First-principles data

r2SCAN gives NiCu6 [C2/m] (+1.5% uniaxial strain along [010]) an average volume per atom of 11 Å3/atom.
r2SCAN predicts that NbBi2CaO6 [R3, No. 146] has a ΔHf of -2.2 eV atom⁻¹.
PBEsol predicts that In2GeO [I-42d, No. 122] has an average volume per atom of 22 Å3/atom.
HSE06 gives Mo10B4AsP [I422, No. 97] (-2% uniaxial strain parallel to [100]) a DOS within ~0.4 eV of EF of 0.499 states/eV per atom, a strain energy per atom of 5.481 meV/atom and a uniaxial stress (tension positive) of -7.471 GPa.
LDA predicts that Ta3N5 [Cmcm] has a direction-averaged hole mass mh (harmonic mean) of 0.522 m₀.
PBEsol predicts that Sn2AuNi3 [P63/mmc, No. 194] ((0001) biaxial strain, ε∥ = +1.5%, ε⊥ = 0) has a calculated VBM–CBM gap of 0.0 eV.
PBEsol gives Sn3Pd [Pmmn, No. 59] ((001) biaxial strain, ε = -1%) (remark: doubtful: the k-mesh, or the interpolation on it, may be too coarse) a DOS within ~0.2 eV of EF of 0.473 states/eV per atom.
SevenNet-l3i5 (machine-learned potential) predicts that Ni4Pt3Co [P4/mmm, No. 123] has a modulus of rigidity (Hill average) of 75.33 GPa, a modulus of elasticity (Hill average) of 202.6 GPa, an elastic stiffness constant C11 of 352.2 GPa, an elastic stiffness constant C12 of 146.6 GPa, an elastic stiffness constant C13 of 191.9 GPa and an elastic stiffness constant C33 of 227.0 GPa.
rSCAN gives Sn5Ge2C3 [R3m, No. 160] a calculated VBM–CBM gap of 0.0 eV.
PBEsol+SOC gives hexagonal U3O8 a largest on-site spin moment of 0.527 μ_B and a highest atom-resolved orbital moment mL in absolute value of 0.850 μ_B.
r2SCAN gives ordered YSc0.5Ga0.5N2 [Pmm2, No. 25] an average electron effective mass of 0.28 m₀.
BEEF-vdW gives TiRu4Al3 [P4/mmm] a calculated VBM–CBM gap of 0.0 eV.
r2SCAN predicts that Mn2O3 [R-3, No. 148] ((0001) biaxial strain, ε = -2%) has a largest on-site spin moment of 4.696 μ_B. In experiments on unstrained Mn2O3 (Pbca), the ordered moment is 3.5 μB (for Mn, 2 K, neutron powder diffraction).
PBEsol predicts that FeRuMg2O6 [R3, No. 146] (ordered, space group R3, 54% unlike pairs) (remark: doubtful) has a largest on-site spin moment of 3.699 μ_B and an energy relative to the R3 ordering with 100% unlike pairs of 21.42 meV/atom.
v2-sregTM gives PdNiY2Ge [Imm2, No. 44] a DOS within ~0.2 eV of EF of 0.717 states/eV per atom.
r2SCAN gives Ga2LaAg3O6 [C2/m, No. 12] (+2% [100] uniaxial strain, lateral dimensions fixed) a calculated Eg (direct) of 1.355 eV.
r2SCAN gives Cr2GaC MAX phase [P63/mmc] an a of 2.854 Å, a c-axis length of 12.40 Å, a ρ_calc of 7.049 g cm⁻³, a mean distance to the closest neighbouring atom of 2.125 Å, a minimum distance from C to its nearest neighbors of 1.960 Å and a maximum distance from C to its first-shell neighbors of 1.960 Å. Measurements on it find a = 2.898, c = 12.651 Å (Cr2AlC type) and a density of 6.81 g/cm³ (theoretical density from lattice parameters).
r2SCAN gives Co4Pt4Ge [I4/mmm, No. 139] (remark: without LO-TO splitting) an ω_max(Γ) of 246 cm-1.
r2SCAN predicts that PdTl2S2 [Cmc21, No. 36] (using the K2PdS2 cell parameters) (remark: doubtful: the gap is so narrow that the bands may be inverted) has a direction-averaged hole mass mh (harmonic mean) of 0.755 m₀.
HSE06 gives Fe5CoRh2 [I4/mmm] (-1.5% biaxial strain in the (001) plane) a magnetic moment per atom of 2.4 μ_B/atom.
HSE06 gives Sr4Zr4O11 [Amm2] an average volume per atom of 15 Å3/atom.
r2SCAN predicts that ZnAg2Au3 [Cmmm, No. 65] (-1% uniaxial strain parallel to [100]) has an a of 4.086 Å, a length of lattice vector b of 12.46 Å, a c-axis length of 7.949 Å, a ρ_calc of 14.32 g cm⁻³, a mean distance to the closest neighbouring atom of 2.804 Å and a minimum distance from Ag to its nearest neighbors of 2.811 Å.
PBEsol predicts that La2NaSe3 [P-3m1, No. 164] has a calculated VBM–CBM gap of 0.0 eV.
vdW-DF-C09 predicts that Au3V [Pm-3m, No. 221] has a bulk modulus K of 159 GPa.